Q: What does r2SCAN give for ordered HfTe₀.₂₅Se₀.₇₅ (space group C2, No. 5) ((010) in-plane biaxial strain of -0.8%)?
A: The longest center-to-vertex distance in the Se coordination polyhedron is 2.778 Å and the perpendicular strain ε⊥ along the (010) normal is 0.718 %.

Task: estimate the PBEsol result for Fr₃CuAg₂P₂ (francium copper silver phosphide) (space group C2/m, No. 12).
Answer: aggregate shear-wave velocity VS 1.074 km s⁻¹ and θD from the mean sound velocity 114.9 K

Q: What does LMBJ give for B1 H2 N1 (space group P4₃2₁2, No. 96)?
A: The electron effective mass m* is 2.32 mₑ.

Q: What does r2SCAN give for S1 Sb1 Sc1 (space group P4/nmm, No. 129) (under uniaxial strain of +3% in the [001] direction)?
A: The calculated band gap is 0.00 eV.

Q: What does HSEsol+SOC give for C8H8I4 (space group P21/c) (on the lattice of C8H8Br4)?
A: The calculated band gap is 3.33 eV.

Q: What does HSE06 give for ThZrTiO₆ (thorium zirconium titanium oxide) (space group Cm, No. 8) (under uniaxial strain of -1.6% in the [100] direction) (remark: doubtful)?
A: The electron effective mass m* is 2.76 mₑ.

Q: What does SevenNet-l3i5 (machine-learned potential) give for F1 Se1 Sm1 (space group P4/nmm, No. 129)?
A: The lowest ω_opt(Γ) (< 0 if imaginary) is 75.55 1/cm.

Task: estimate the WC result for MgVO₃ (magnesium vanadium oxide) (space group Cmcm, No. 63) ((010) in-plane biaxial strain of -3%).
Answer: cell volume per atom 13.5 Å³/atom
As measured, unstrained MgVO3 (Cmmm) has a volume of 13.88 Å³/atom (diffraction).

Q: What does LDA give for intermetallic Hf₅Ag₃ (space group P4/mmm, No. 123) (fixed Hf₅Pd₃ cell)?
A: The DOS within ~0.2 eV of EF is 0.725 states/eV per atom.

Q: What does HISS give for AgAl₂S₄ (silver aluminum sulfide) (space group P4̄2m, No. 111)?
A: The cell volume per atom is 21.9 Å³/atom.

Task: estimate the r2SCAN+D3(BJ) result for TiSe₅ (titanium selenide) (space group Cmcm, No. 63).
Answer: cell volume per atom 24.1 Å³/atom

Task: estimate the r2SCAN result for Ti₄VN₄ (titanium vanadium nitride) (space group I4/m, No. 87).
Answer: DOS within ~0.2 eV of EF 0.435 states/eV per atom, isotropic shear modulus μ (Hill approximation) 162.8 GPa, VRH Young's modulus 401.9 GPa, c11 482.8 GPa, c12 166.0 GPa and c13 112.0 GPa

Task: estimate the r2SCAN result for Ca1 Ge1 O7 Si1 Zr1 (space group P1, No. 1) (-2.4% (001) biaxial strain, out-of-plane dimension fixed) (remark: doubtful: two programs disagree under PBEsol).
Answer: strain energy 15.41 meV/atom

Q: What does r2SCAN give for intermetallic Ru₄Ni (space group Immm, No. 71)?
A: The lattice parameter a is 2.677 Å, the lattice constant b is 3.707 Å, the unit cell dimension c is 13.17 Å, the density is 11.77 g/cm^3 and the avg. NN distance rNN is 2.569 Å.

Q: What does r2SCAN give for intermetallic RuNiAl₂ (space group P4/mmm, No. 123) ((100) in-plane biaxial strain of +3%)?
A: The calculated band gap is 0.00 eV.

Q: What does r2SCAN give for intermetallic LaYMn₂Al₆ (space group Fm3̄m, No. 225)?
A: The νH is 0.254, the polycrystalline longitudinal elastic wave velocity vl is 6.165 km s⁻¹, the aggregate shear-wave velocity VS is 3.538 km s⁻¹ and the θD from the mean sound velocity is 438.7 K.